Computed values

FePt3 in P4/mmm, -0.8% uniaxial strain along [001] by SevenNet-0 (machine-learned potential) -> average volume per atom 14.6 Å^3/atom; vs expt.: unstrained FePt3 (Pm-3m): volume 14.42 Å³/atom (diffraction)
lanthanum yttrium oxide La$_4$Y$_2$O$_9$ in C2/m, no. 12, (100) in-plane biaxial strain of -1.5% by GGA-PBEsol -> average volume per atom 14.9 Å^3/atom
Ag in Fm-3m by RPBE -> average volume per atom 18.5 Å^3/atom; vs expt.: volume 17.06 Å³/atom (diffraction)
MnP-type NiSi in Pnma, at 4 GPa by PET-OMAD-S (machine-learned potential) -> average volume per atom 11.6 Å^3/atom; vs expt.: NiSi (Pnma) at ambient pressure: volume 12.15 Å³/atom (diffraction)
SnSi$_5$Ge$_6$ in Pmm2, no. 25, +1.5% [010] uniaxial strain by GGA-PBEsol -> average volume per atom 22.6 Å^3/atom
Cd$_3$SiS in P3m1, no. 156 by r²SCAN -> average volume per atom 21.6 Å^3/atom
rock-salt InN in Fm$\bar{3}$m, no. 225 by PET-OMAD-S (machine-learned potential) -> average volume per atom 12.6 Å^3/atom; vs expt.: InN (P63mc): volume 15.39 Å³/atom (diffraction)
strontium zirconium hafnium oxide Sr$_2$ZrHfO$_6$ in I4/m, no. 87 by GGA-PBEsol -> average volume per atom 13.6 Å^3/atom
scandium indium aluminum nitride Sc$_2$InAl$_2$N$_5$ in Imm2, no. 44, Imm2-type order, 37% pairs of dissimilar atoms by PW91 -> average volume per atom 10.7 Å^3/atom
zinc tin oxide ZnSnO$_3$ in R3c, no. 161 by rigid-ion Morse (force field) -> average volume per atom 11.0 Å^3/atom
tausonite (SrTiO$_3$), (111) in-plane biaxial strain of -1% by RPBE -> average volume per atom 12.4 Å^3/atom; vs expt.: unstrained SrTiO3 (Pm-3m): volume 11.91 Å³/atom (diffraction)
indium fluoride InF in Pm$\bar{3}$m, no. 221 by vdW-DF-cx -> average volume per atom 17.7 Å^3/atom
ScGaB$_2$N$_4$ in P$\bar{4}$2m, no. 111, +1.6% [110] uniaxial strain by SevenNet-0 (machine-learned potential) -> average volume per atom 9.2 Å^3/atom
indium copper oxide InCuO in Cmme, no. 67, under 10 GPa pressure by revPBE -> average volume per atom 14.7 Å^3/atom
ZrMoCS in P$\bar{6}$m2, no. 187, (0001) in-plane biaxial strain of +0.5% by PET-MAD-S 1.6 (machine-learned potential) -> average volume per atom 14.4 Å^3/atom
Ge3Si3N8 in R-3m, +0.5% biaxial strain in the (0001) plane by SevenNet-0 (machine-learned potential) -> average volume per atom 9.4 Å^3/atom
BaSrCoNiO$_5$ in Pmmm, no. 47, under 2 GPa pressure by PBE+U -> average volume per atom 12.8 Å^3/atom
tin zinc oxide SnZnO$_2$ in Pm, no. 6, under 4 GPa pressure by LDA -> average volume per atom 13.5 Å^3/atom
CaPbHf2O6 in Pmm2 by GGA-PBEsol -> average volume per atom 13.8 Å^3/atom
Sr$_2$CuO$_2$Br$_2$ in I4/mmm, no. 139, (100) in-plane biaxial strain of +2.4% by PBE+D3(BJ) -> average volume per atom 20.1 Å^3/atom; vs expt.: unstrained Sr2CuO2Br2 (I4/mmm): volume 19.50 Å³/atom (diffraction)
ZnGeN2 in R3m by PBE+D3(BJ) -> average volume per atom 11.7 Å^3/atom; vs expt.: ZnGeN2 (Pna21): volume 11.40 Å³/atom (diffraction)
thortveitite-type In2Ge2O7 in C2/m, at 10 GPa by SevenNet-l3i5 (machine-learned potential) -> average volume per atom 12.6 Å^3/atom; vs expt.: In2Ge2O7 (C2/m) at ambient pressure: volume 12.73 Å³/atom (300 K, diffraction)
manganese tantalum nitride MnTaN$_2$ in P$\bar{6}$m2, no. 187 by WC (remark: not the ground state) -> average volume per atom 9.6 Å^3/atom
Sn2Ge3S2Te3 in Cm, -0.8% uniaxial strain along [010] by PET-MAD-S 1.6 (machine-learned potential) -> average volume per atom 27.2 Å^3/atom
rubidium vanadium chromium oxide (RbVCrO6) in Imma by PET-OMat-S (machine-learned potential) -> average volume per atom 13.5 Å^3/atom
Zn$_2$GeSnO$_6$ in R3, no. 146 by rigid-ion Morse (force field) -> average volume per atom 10.4 Å^3/atom
intermetallic Fe$_2$Co$_3$Ni$_3$ in P$\bar{4}$m2, no. 115, (001) in-plane biaxial strain of -3% by PET-OMat-S (machine-learned potential) -> average volume per atom 10.7 Å^3/atom
ScGe2NbO6 in Amm2, -3% biaxial strain in the (001) plane by GGA-PBEsol -> average volume per atom 13.0 Å^3/atom
yttrium indium gallium sulfide Y$_2$InGaS$_6$ in P$\bar{6}$m2, no. 187, under 3 GPa pressure by LDA -> average volume per atom 21.9 Å^3/atom
lead tin cadmium telluride Pb$_2$SnCd$_2$Te$_5$ in R3m, no. 160 by GGA-PBEsol -> average volume per atom 30.1 Å^3/atom
Li$_4$SrSe$_2$Br$_2$ in P4/mmm, no. 123 by GGA-PBE -> average volume per atom 26.1 Å^3/atom
InHgO in Cmme by PBE+D3 -> average volume per atom 21.7 Å^3/atom